DFT results

## CdHgZnS₃ (P2₁), (100) slab, 6.0 Å thick
r²SCAN+D3(BJ) results
electron affinity χ: 3.7 eV

## CaGeO₃ (C2/c), (001) slab, 8.0 Å thick
r2SCAN results
electron affinity χ: 3.3 eV

## Bi₄S₃Se₃ (Pmc2₁), (110) slab, 7.8 Å thick
HSE06 results
electron affinity χ: 4.0 eV

## RbBa₂TaO₅ (Immm), (100) slab, 4.0 Å thick
PBEsol results
electron affinity χ: 1.3 eV

## InGeBr₃ (R3̄), (101̄1) slab, 12.2 Å thick
v2-sregTM results
electron affinity χ: 3.4 eV

## BaPb₂C₂O₆F₂ (R3̄m), two-dimensional (2D) nanosheet, 3-layer
PBEsol results
electron affinity χ: 1.3 eV

## Al₅As₂Sb₃ (R3m), (112̄0) slab, 4.2 Å thick
HISS results
electron affinity χ: 3.6 eV

## ε-InSe, two-dimensional (2D) nanosheet, 1L
PBEsol+D3(BJ) results
electron affinity χ: 4.4 eV
measured: InSe (layered, R3m): electron affinity 4.45 eV (few layers)

## UO₃ (P2₁2₁2₁), (100) slab, 13.0 Å thick
r2SCAN results
electron affinity χ: 5.2 eV

## YAgSSe (R3̄m), (101̄1) slab, 11.2 Å thick
rev-vdW-DF2 results
electron affinity χ: 4.1 eV

## CuGaTe₂ (P3m1), (112̄0) slab, 8.5 Å thick
PBEsol results
electron affinity χ: 4.1 eV

## CsMnBiCl₆ (P312), (112̄0) slab, 3.4 Å thick
HISS results
electron affinity χ: 3.7 eV

## KScTi₂O₆ (C2/c), (001) slab, 5.9 Å thick
r2SCAN results
electron affinity χ: 2.1 eV

## RbMgRhCl₆ (P312), (112̄0) slab, 9.4 Å thick
HISS results
electron affinity χ: 5.1 eV

## Ra2CaWO6 (Fm-3m), (110) surface, 6.0 Å film
PBEsol results
electron affinity χ: 2.3 eV

## Pb2SO4F2 (C2/c), (001) surface, 12.3 Å film
PBEsol results
electron affinity χ: 2.0 eV